First-principles data

C54 niobium disilicide [No. 70]; r2SCAN+rVV10, from the optical spectrum; plasma energy of the free electrons: 3.75 eV [observed: NbSi2 (P6222): plasma energy 2.3 eV (Drude fit to optical constants)]
Zr2Se [Pnnm]; r2SCAN, from the optical spectrum; plasma energy of the free electrons: 2.17 eV
Ca2Pd4As3 [I-4m2]; r2SCAN, from the optical spectrum; plasma energy of the free electrons: 3.46 eV
BaGaGe [P-6m2]; r2SCAN, from the optical spectrum; plasma energy of the free electrons: 3.83 eV
Ac2BiSbO2 [No. 115]; r2SCAN+rVV10, from the optical spectrum; plasma energy of the free electrons: 4.41 eV
Li2RhBi [No. 216], wavelength: 633, thickness: 10; PBEsol, from the optical spectrum; plasma energy of the free electrons: 5.99 eV
Ba2Rh3Pd [No. 166], wavelength: 633, thickness: 10; PBEsol, from the optical spectrum; plasma energy of the free electrons: 3.68 eV
CaCu5 [No. 191]; r2SCAN, from the optical spectrum; plasma energy of the free electrons: 6.53 eV
Sr2GeSiC6 [No. 187]; r2SCAN, from the optical spectrum; plasma energy of the free electrons: 4.85 eV
Ni2GaAl2Si [No. 122]; r2SCAN, from the optical spectrum; plasma energy of the free electrons: 7.04 eV
MgPt [P213]; r2SCAN, from the optical spectrum; plasma energy of the free electrons: 5.07 eV
Mg5Pd [P4/mmm]; r2SCAN, from the optical spectrum; plasma energy of the free electrons: 6.70 eV
MgIrCuSn [No. 216], wavelength: 740, thickness: 10; r2SCAN+rVV10, from the optical spectrum; plasma energy of the free electrons: 6.84 eV
Li2IrPt [Imm2], wavelength: 633, thickness: 10; r2SCAN, from the optical spectrum; plasma energy of the free electrons: 6.32 eV
NiSnTe [No. 216], wavelength: 633, thickness: 10; PBEsol, from the optical spectrum; plasma energy of the free electrons: 2.05 eV
ReCoB [Pnma], wavelength: 450, thickness: 10; PBEsol, from the optical spectrum; plasma energy of the free electrons: 2.83 eV
Zr2BCl2 [No. 164]; r2SCAN+D4, from the optical spectrum; plasma energy of the free electrons: 3.79 eV
K2Au [I4/mcm]; r2SCAN, from the optical spectrum; plasma energy of the free electrons: 2.64 eV
β-USi2 [P6/mmm]; r2SCAN, from the optical spectrum; plasma energy of the free electrons: 3.87 eV
CaAs9 [R-3m]; r2SCAN, from the optical spectrum; plasma energy of the free electrons: 3.33 eV
Zr4GeP3 [No. 221]; r2SCAN, from the optical spectrum; plasma energy of the free electrons: 5.47 eV
Na8Ni3Ga4 [P-3m1]; r2SCAN+rVV10, from the optical spectrum; plasma energy of the free electrons: 4.13 eV
SbBr2 [No. 140]; r2SCAN+rVV10, from the optical spectrum; plasma energy of the free electrons: 2.83 eV
CaAu6P2 [No. 139]; r2SCAN+rVV10, from the optical spectrum; plasma energy of the free electrons: 4.64 eV
RuOsSi2 [No. 225], wavelength: 633, thickness: 10; PBEsol, from the optical spectrum; plasma energy of the free electrons: 6.10 eV
L12 Cu3Al, wavelength: 800, thickness: 10; PBEsol, from the optical spectrum; plasma energy of the free electrons: 8.87 eV
Na2CaHg [No. 99]; r2SCAN+rVV10, from the optical spectrum; plasma energy of the free electrons: 4.52 eV
KMoO3 [No. 221]; r2SCAN, from the optical spectrum; plasma energy of the free electrons: 5.08 eV
PtZnSi [No. 62]; r2SCAN, from the optical spectrum; plasma energy of the free electrons: 5.00 eV
Mg2Hg2In [No. 107], wavelength: 250, thickness: 10; PBE, from the optical spectrum; plasma energy of the free electrons: 7.81 eV
Pt3Ga2Al3Si [No. 44]; r2SCAN, from the optical spectrum; plasma energy of the free electrons: 6.83 eV
LuMgAl [No. 189]; r2SCAN, from the optical spectrum; plasma energy of the free electrons: 2.48 eV